Calculated properties

α-Sn, +1% biaxial strain in (001), no Poisson relaxation by PBEsol+D3(BJ) → D(E) averaged from about 0.2 eV below to about 0.2 eV above EF 0.075 states/eV per atom
rhombohedral In2Mg3 (space group #166) by DFT (PBE) → D(E) averaged from about 0.2 eV below to about 0.2 eV above EF 0.469 states/eV per atom
trigonal NbTi2CN2 (space group #156) by WC → D(E) averaged from about 0.2 eV below to about 0.2 eV above EF 0.374 states/eV per atom
cubic SnSb (space group #225), at the lattice parameters of SnAs by DFT (r2SCAN) (remark: doubtful) → D(E) averaged from about 0.2 eV below to about 0.2 eV above EF 0.295 states/eV per atom
fcc Ca (space group #225) by DFT (PBEsol) → D(E) averaged from about 0.2 eV below to about 0.2 eV above EF 1.245 states/eV per atom, average Fermi velocity 3.495 10⁵ m/s, VRH shear modulus G 8.00 GPa, polycrystalline Young's modulus (Hill) 20.90 GPa, elastic stiffness c11 22.71 GPa, elastic stiffness c12 15.58 GPa [experimental value: shear modulus 7.35 GPa, Young's modulus 19.6 GPa (α (fcc)), C11 27.8 GPa (inelastic neutron scattering), C12 18.22 GPa (inelastic neutron scattering)]
In (space group I4/mmm), at 1 GPa by AM05 → D(E) averaged from about 0.2 eV below to about 0.2 eV above EF 0.438 states/eV per atom, average Fermi velocity 15.40 10⁵ m/s, direction-averaged Drude plasma frequency 10.96 eV, basal-plane Drude plasma energy ħω_p 11.16 eV, ωp ∥ c 10.56 eV, direction-averaged ρλ 6.784 10⁻¹⁶ Ω m² [experimental value: In (I4/mmm) at ambient pressure: plasma energy 10.9 eV (unrestricted Drude plus two-Lorentz fit)]
B20 GaPd by DFT (r2SCAN) → D(E) averaged from about 0.2 eV below to about 0.2 eV above EF 0.256 states/eV per atom
B1 NbC, biaxial ε∥ = -0.8%, (111) plane by DFT (PBEsol) → D(E) averaged from about 0.2 eV below to about 0.2 eV above EF 0.356 states/eV per atom, average Fermi velocity 8.258 10⁵ m/s, direction-averaged Drude plasma frequency 7.653 eV, basal-plane Drude plasma energy ħω_p 7.688 eV, ωp ∥ c 7.582 eV, direction-averaged ρλ 6.995 10⁻¹⁶ Ω m²
Al, external pressure of 2.5 GPa by DFT (PBE) → D(E) averaged from about 0.2 eV below to about 0.2 eV above EF 0.380 states/eV per atom, average Fermi velocity 14.88 10⁵ m/s, VRH shear modulus G 37.47 GPa, polycrystalline Young's modulus (Hill) 98.70 GPa, elastic stiffness c11 131.9 GPa, elastic stiffness c12 68.82 GPa [experimental value: Al (Fm-3m) at ambient pressure: Young's modulus 70 GPa (thin rod); Al (fcc, Fm-3m) at ambient pressure: shear modulus 26 GPa, C11 108 GPa (single crystal, 298 K), C12 61 GPa (single crystal, 298 K)]
L12 TiPd3 by WC (remark: doubtful) → D(E) averaged from about 0.2 eV below to about 0.2 eV above EF 0.325 states/eV per atom
CaF2-type CoSi2, external pressure of 5 GPa by DFT (PBEsol) → D(E) averaged from about 0.2 eV below to about 0.2 eV above EF 0.329 states/eV per atom, average Fermi velocity 7.658 10⁵ m/s, direction-averaged Drude plasma frequency 6.554 eV, direction-averaged ρλ 9.090 10⁻¹⁶ Ω m² [experimental value: CoSi2 (Fm-3m) at ambient pressure: plasma energy 5.8 eV (optical)]
trigonal MoTiN (space group #156) by DFT (PBE) → D(E) averaged from about 0.2 eV below to about 0.2 eV above EF 0.425 states/eV per atom, average Fermi velocity 4.727 10⁵ m/s
rhombohedral MoWN (space group #160) by PW91 → D(E) averaged from about 0.2 eV below to about 0.2 eV above EF 0.547 states/eV per atom, average Fermi velocity 4.034 10⁵ m/s
cubic AlCu2Ru (space group #216), at the lattice parameters of NiCu2Al by WC (remark: doubtful) → D(E) averaged from about 0.2 eV below to about 0.2 eV above EF 0.319 states/eV per atom
B2 AlCo (space group #221), biaxial ε∥ = -1%, (001) plane by DFT (r2SCAN) → D(E) averaged from about 0.2 eV below to about 0.2 eV above EF 0.348 states/eV per atom, average Fermi velocity 2.945 10⁵ m/s, direction-averaged Drude plasma frequency 3.830 eV, basal-plane Drude plasma energy ħω_p 3.772 eV, ωp ∥ c 3.945 eV, direction-averaged ρλ 19.50 10⁻¹⁶ Ω m²
C15 Pt2Y by DFT (LDA) → D(E) averaged from about 0.2 eV below to about 0.2 eV above EF 0.532 states/eV per atom
trigonal MoSi3C4 (space group #156) by DFT (PBE) → D(E) averaged from about 0.2 eV below to about 0.2 eV above EF 0.176 states/eV per atom
tetragonal Pd2CaGe2 (space group #139) by SCAN → D(E) averaged from about 0.2 eV below to about 0.2 eV above EF 0.482 states/eV per atom
A15 V3Si (space group Pm-3n) by DFT (LDA) → D(E) averaged from about 0.2 eV below to about 0.2 eV above EF 1.488 states/eV per atom
tetragonal NbHfN (space group #129) by DFT (LDA) → D(E) averaged from about 0.2 eV below to about 0.2 eV above EF 0.472 states/eV per atom
epsilon-HfH2 (space group #139) by LAK → D(E) averaged from about 0.2 eV below to about 0.2 eV above EF 0.176 states/eV per atom
tetragonal NbZr3N4 (space group #123) by PW91 → D(E) averaged from about 0.2 eV below to about 0.2 eV above EF 0.364 states/eV per atom
trigonal SnCuPdSb (space group #156) by WC → D(E) averaged from about 0.2 eV below to about 0.2 eV above EF 0.365 states/eV per atom, average Fermi velocity 9.114 10⁵ m/s
theta-TaN by DFT (PBEsol) → D(E) averaged from about 0.2 eV below to about 0.2 eV above EF 0.036 states/eV per atom, VRH shear modulus G 256.1 GPa, polycrystalline Young's modulus (Hill) 622.6 GPa, elastic stiffness c11 673.6 GPa, elastic stiffness c12 218.8 GPa, elastic stiffness c13 161.9 GPa [experimental value: TaN (hcp): Young's modulus 575.6 GPa]